1. InGaN2 (I-42d): DFT-LDA computed bandgap 0.52 eV [measured: In0.5Ga0.5N (alloy, wurtzite, P63mc): band gap = 1.75 eV (film, 295 K, optical absorption)]